First-principles data

With r2SCAN, we obtain for orthorhombic GaLa3O6 (Cmc2_1, #36) (no spin) a calculated least direct gap of 4.55 eV.
With HSE06+D3, we obtain for trippkeite (CuAs2O4) a calculated least direct gap of 3.85 eV, a density of 4.57 g/cm³ and an energy above competing phases of 14 meV/atom. Experiment gives it a density of 4.49 g/cm³ (trippkeite, single crystal).
With r2SCAN+rVV10, we obtain for tetragonal InAuS2 (I-42m, #121) a calculated least direct gap of 2.69 eV.
Calculations on monoclinic SnGeSe3 (C2/m, #12) with HSE06 yield a calculated least direct gap of 0.86 eV and a calculated band gap with spin-orbit coupling of 0.77 eV.
Calculations on monoclinic In2CuGeO6 (P2_1/c, #14) with r2SCAN yield a calculated least direct gap of 1.42 eV.
With HSE06, we obtain for hexagonal AlBe2LiP2Se (P6_3, #173) a calculated least direct gap of 2.93 eV.
Calculations on monoclinic ordered In0.5Ga1.5O3 (C2/c, #15) with r2SCAN yield a calculated least direct gap of 2.61 eV. When In0.5Ga1.5O3 (alloy, monoclinic beta-Ga2O3 type (dominant), C2/m) is measured, the band gap is 4.55 eV (film).
Calculations on CaWS4 (I41/a) with r2SCAN yield a calculated least direct gap of 1.21 eV.
With HSE06, we obtain for triclinic CoPr6Br10 (P-1, #2) (remark: 4f levels left out) a calculated least direct gap of 0.82 eV.
Calculations on orthorhombic Gd3O4 (Pnma, #62) with r2SCAN yield a calculated least direct gap of 0.49 eV.
With r2SCAN+U+rVV10, we obtain for ZnFeOCl3 (P21/c) a calculated least direct gap of 2.43 eV.
Calculations on monoclinic SnSi2O5 (C2, #5) with r2SCAN+rVV10 yield a calculated least direct gap of 0.68 eV.